DFT results

Within DFT-PBEsol, fergusonite YNbO4 is found to have a density of 5.638 g/cm³, a mean distance to the nearest neighbour of 1.952 Å, a lattice constant a of 6.993 Å, a lattice constant b of 10.90 Å, a lattice constant c of 5.054 Å and a β of the conventional cell of 131.3 °. Measurements on it find a density of 5.52 g/cm³ and a = 7.645, b = 10.999, c = 5.317 Å (structure refinement by Weitzel & Schröcke, on the paper's own axes).
B1 HfC (+3% uniaxial strain parallel to [001]) was studied in DFT-PBEsol, where its density equals 12.68 g/cm³, its mean distance to the nearest neighbour equals 2.293 Å, its shortest distance from C to its first shell of neighbours equals 2.293 Å, its longest distance from C to its first shell of neighbours equals 2.373 Å and its mean transverse strain equals -0.460 %. Measurements on unstrained HfC (rocksalt, Fm-3m) find a density of 12.3 g/cm³ (298 K).
Within DFT-r2SCAN, TiNbCu2 (space group P-6m2) is found to have a density of 7.576 g/cm³, a mean distance to the nearest neighbour of 2.719 Å, a lattice constant a of 2.719 Å, a lattice constant c of 9.174 Å and a mean distance from the Nb site to its 12 nearest neighbours of 2.769 Å.
Within DFT-r2SCAN, InBNAs (space group No. 160) is found to have a density of 6.526 g/cm³, a mean distance to the nearest neighbour of 1.969 Å, a lattice constant a of 2.761 Å, a lattice constant c of 24.81 Å and a mean distance from the B site to its 3 nearest neighbours of 1.638 Å.
GaF3 (space group No. 167) was studied in DFT-PBEsol, where its density equals 4.471 g/cm³, its mean distance to the nearest neighbour equals 1.899 Å, its lattice constant a equals 4.982 Å, its lattice constant c equals 13.13 Å and its mean distance from the Ga site to its 6 nearest neighbours equals 1.899 Å. In the lab, GaF3 (R-3c) shows a density of 4.47 g/cm³ (298 K) and a = 5, c = 12.97 Å (VF3 type).
Within DFT-PBEsol, beta-LiAl (-2% uniaxial strain parallel to [110]) is found to have a density of 1.807 g/cm³, a mean distance to the nearest neighbour of 2.712 Å, a shortest distance from Al to its first shell of neighbours of 2.713 Å, a longest distance from Al to its first shell of neighbours of 2.739 Å and a mean transverse strain of 0.420 %. In the lab, unstrained LiAl (δ, cubic, Fd-3m) shows a density of 1.725 g/cm³.
Ru2P (space group Fm-3m) was studied in DFT-PBEsol, where its density equals 9.372 g/cm³, its mean distance to the nearest neighbour equals 2.376 Å, its lattice constant a equals 5.487 Å and its mean distance from the Ru site to its 4 nearest neighbours equals 2.376 Å. In the lab, Ru2P (Pnma) shows a density of 9.855 g/cm³ (x-ray).
AlPO4 (space group No. 82) (pressurized to 12 GPa) was studied in DFT-PBEsol, where its density equals 3.186 g/cm³, its mean distance to the nearest neighbour equals 1.568 Å, its shortest distance from O to its first shell of neighbours equals 1.533 Å, its longest distance from O to its first shell of neighbours equals 1.533 Å and its change in volume equals -32.84 %. Measurements on AlPO4 (berlinite, P3121) at ambient pressure find a density of 2.64 g/cm³ (natural crystal).
rhombohedral GeSe (space group No. 160) was studied in DFT-PBEsol, where its density equals 5.780 g/cm³, its mean distance to the nearest neighbour equals 2.665 Å, its lattice constant a equals 3.915 Å, its lattice constant c equals 9.842 Å and its mean distance from the Se site to its 6 nearest neighbours equals 2.799 Å. As measured, GeSe (R3m) has c = 10.01 Å (powder XRD). As measured, GeSe (orthorhombic, Pnma) has a density of 5.6 g/cm³ (298 K).
Within DFT-r2SCAN, CSi7 (space group No. 121) is found to have a density of 2.527 g/cm³, a mean distance to the nearest neighbour of 2.096 Å, a lattice constant a of 5.174 Å, a lattice constant c of 10.24 Å and a mean distance from the C site to its 4 nearest neighbours of 1.947 Å.
B3 BeS (-0.5% uniaxial strain parallel to [110]) was studied in DFT-PBEsol, where its density equals 2.418 g/cm³, its mean distance to the nearest neighbour equals 2.090 Å, its shortest distance from Be to its first shell of neighbours equals 2.090 Å, its longest distance from Be to its first shell of neighbours equals 2.094 Å and its mean transverse strain equals 0.106 %. Experimentally, unstrained BeS (ZnS type, F-43m) has a density of 2.36 g/cm³.
TiRhAl2 (space group No. 123) was studied in DFT-PBEsol, where its density equals 5.841 g/cm³, its mean distance to the nearest neighbour equals 2.739 Å, its lattice constant a equals 3.880 Å, its lattice constant c equals 3.866 Å and its mean distance from the Rh site to its 12 nearest neighbours equals 2.740 Å.
SrZnSbF (space group No. 129) was studied in DFT-PBEsol, where its density equals 5.732 g/cm³, its mean distance to the nearest neighbour equals 2.608 Å, its lattice constant a equals 4.271 Å, its lattice constant c equals 9.333 Å and its mean distance from the Sb site to its 4 nearest neighbours equals 2.714 Å.
AlBAs2 (space group No. 115) was studied in DFT-PBEsol, where its density equals 4.318 g/cm³, its mean distance to the nearest neighbour equals 2.216 Å, its lattice constant a equals 3.646 Å and its lattice constant c equals 5.428 Å.
Y2ScGaN4 (space group No. 166) was studied in DFT-PBEsol, where its density equals 5.899 g/cm³, its mean distance to the nearest neighbour equals 2.277 Å, its lattice constant a equals 3.291 Å, its lattice constant c equals 31.38 Å and its mean distance from the Ga site to its 6 nearest neighbours equals 2.222 Å.
ZrHfC (space group No. 160) was studied in DFT-PBEsol, where its density equals 9.541 g/cm³, its mean distance to the nearest neighbour equals 2.260 Å, its lattice constant a equals 3.278 Å, its lattice constant c equals 15.81 Å and its mean distance from the Hf site to its 3 nearest neighbours equals 2.246 Å.